Calculated properties

Formula; Symmetry; measured; Theory; Compression modulus [GPa]
hcp Al; -; Al (Fm-3m): bulk modulus = 70 GPa (approximate); PBEsol; 79
zinc-blende SnC; F-43m, no. 216; -; PBE; 124
cubic CsSnCl3; Pm-3m; -; PBEsol+D3(BJ); 28
NbN; Fm-3m; bulk modulus = 348 GPa; PBEsol; 336
PtGe; Pm-3m, no. 221; -; PBE; 141
Cd2PI; P3m1, no. 156; -; PET-OMAD-S (machine-learned potential); 31
Ba3SSe2; P-6m2, no. 187; -; PBE+D3; 42
PbTi2SnO6; Fm-3m; -; PBEsol; 191
ThCo2H2; P6/mmm, no. 191; -; SevenNet-0 (machine-learned potential); 131
InGa2Al2Sb5; Imm2; -; MACE-MPA-0 (machine-learned potential); 49
Mg2SSe; P-4m2; -; AM05; 51
diamond (C); -; bulk modulus = 443 GPa (diamond); rVV10; 423
MgZnF4; Cmmm; -; PBE; 96
FeCo2Pt4; R-3m, no. 166; -; EAM (force field); 233
Sc3In2N5; C2/m, no. 12; -; PET-OMAD-S (machine-learned potential); 184
Au; -; bulk modulus = 172 GPa (298 K, adiabatic, polycrystalline average); LDA; 191